First-principles data

- monoclinic CsCdAs (space group C2/m): ωB97X calculated band gap Eg 4.77 eV
- orthorhombic Sc2GaN3 (space group Immm), (001) in-plane biaxial strain of +2.4%: HSE06 hybrid DFT calculated band gap Eg 1.99 eV
- monoclinic Hg6Se5S (space group C2): r2SCAN meta-GGA calculated band gap Eg 1.18 eV
- InAl2N3 (space group P3m1): HISS calculated band gap Eg 2.87 eV
- rhombohedral CdPbF6 (space group R-3), (0001) in-plane biaxial strain of -1.5%: GGA-PBEsol calculated band gap Eg 2.36 eV
- monoclinic SrV2O6 (space group C2/m): r2SCAN meta-GGA calculated band gap Eg 3.28 eV
- rhombohedral CaY2SnO6 (space group R3): evGW0@r2SCAN calculated band gap Eg 5.80 eV
- tetragonal ZnAl2SnAs4 (space group I-42m): DD-r2SCANH calculated band gap Eg 1.71 eV
- rhombohedral Na2PbSnCl6 (space group R3): B3LYP+SOC calculated band gap Eg 4.10 eV
- V6AlGa (space group Pm-3): HSE06 hybrid DFT calculated band gap Eg 0.00 eV
- tetragonal Na2ZnSiSe4 (space group I-42m): DFT-LDA calculated band gap Eg 1.91 eV
- orthorhombic SrNbNO2 (space group Ima2): GW (G₀W₀@r2SCAN) calculated band gap Eg 2.98 eV; vs expt.: SrNbNO2 (perovskite, I4/mcm): band gap 1.8 eV (powder, UV-vis diffuse reflectance spectroscopy)
- MnPd2PtO6 (space group Cmmm): HSE06 hybrid DFT (remark: doubtful) calculated band gap Eg 0.28 eV
- monoclinic Hf2TaReS4Se4 (space group C2/m): rVV10 calculated band gap Eg 0.00 eV
- monoclinic Ba2GeTe4 (space group P21/m): PBEsol+D3(BJ) calculated band gap Eg 0.55 eV
- trigonal TaSi2C3 (space group P3m1), -1% uniaxial deformation along [0001]: HSE06 hybrid DFT calculated band gap Eg 0.00 eV
- orthorhombic MgZnTe2 (space group Pmc21), (100) in-plane biaxial strain of -2.4%: r2SCANh calculated band gap Eg 2.58 eV
- orthorhombic Sr2Ta2O7 (space group Cmcm), +1.12% shear deformation between [100] and [001]: HSE06 hybrid DFT calculated band gap Eg 4.42 eV; vs expt.: unstrained Sr2Ta2O7 (Cmcm): band gap 4.6 eV
- rhombohedral InAl4P5 (space group R3m), keeping the InGa4P5 lattice: r2SCAN meta-GGA calculated band gap Eg 1.39 eV
- monoclinic AuGa (space group P21/m): GGA-PBEsol calculated band gap Eg 0.00 eV; vs expt.: AuGa (Pnma): band gap 0 eV (a metal, no gap)
- orthorhombic LaYCuGe (space group Amm2): optB88-vdW calculated band gap Eg 0.00 eV
- triclinic Ag2InAlS2Se2 (space group P1): HSE06 hybrid DFT calculated band gap Eg 1.91 eV
- monoclinic La2LuScO6 (space group P21/c): DD-RSH-CAM calculated band gap Eg 7.72 eV
- tetragonal Fr2NaGaCl5F (space group I4mm), +3.6% shear deformation between [110] and [001]: DD-r2SCANH calculated band gap Eg 6.38 eV
- trigonal ZrWS2Te2 (space group P3m1), at a pressure of 6 GPa: DFT-LDA calculated band gap Eg 0.00 eV
- cubic ZrNiCu4 (space group F-43m): r2SCAN meta-GGA calculated band gap Eg 0.00 eV
- orthorhombic MgZnO2 (space group Cmmm), at a pressure of 3 GPa: DSH (remark: doubtful: the k-points may have missed a band edge, or a crossing of bands) calculated band gap Eg 5.35 eV; vs expt.: Mg0.5Zn0.5O (alloy): band gap 4.5 eV (film, metastable solid solution)
- β-SrBr2 (space group Fm-3m): GLLB-SC calculated band gap Eg 7.45 eV
- orthorhombic CdPb2S3 (space group Immm), (001) in-plane biaxial strain of +1.6%: HSE06 hybrid DFT calculated band gap Eg 1.16 eV
- monoclinic BaSiP2O8 (space group C2/m): B3LYP calculated band gap Eg 7.70 eV
- tetragonal ScZrN2 (space group P4/mmm), -0.5% uniaxial deformation along [110]: optPBE-vdW calculated band gap Eg 0.00 eV
- monoclinic SrCa2PbTe3Se (space group Pm): GW (G₀W₀@PBEsol) calculated band gap Eg 2.65 eV